Calculated properties

* ordered Ni<sub>5</sub>Sn<sub>0.5</sub>Si<sub>0.5</sub>Se<sub>2</sub> (space group Cmmm, No. 65), under uniaxial strain of -1.6% in the [001] direction: r2SCAN+rVV10 atomic volume 14.5 Å³/atom
* Zr<sub>4</sub>NiN<sub>5</sub> (space group I4/m, No. 87): DFT-PBEsol atomic volume 11.4 Å³/atom
* MnIr2Al4 (space group R-3m): MACE-MPA-0 (machine-learned potential) atomic volume 15.0 Å³/atom
* Cu<sub>4</sub>Sc<sub>3</sub> (space group I4/mmm, No. 139), ε<sub>biax</sub> = +0.8% in the (001) plane: DFT-PBEsol atomic volume 16.0 Å³/atom
* Na4LiI5 (space group R-3m), -1% biaxial strain in the (11-20) plane: SevenNet-l3i5 (machine-learned potential) atomic volume 32.9 Å³/atom
* dichromium nitride (space group P4<sub>2</sub>/mnm, No. 136): DFT-PBEsol atomic volume 9.5 Å³/atom [lab value: Cr2N (P-31m): volume = 9.97 Å³/atom (diffraction)]
* Hf<sub>2</sub>BiKO<sub>6</sub> (space group R3, No. 146): LAK atomic volume 14.2 Å³/atom
* La4Pd5In (space group P4/mmm): r2SCAN+SOC atomic volume 23.3 Å³/atom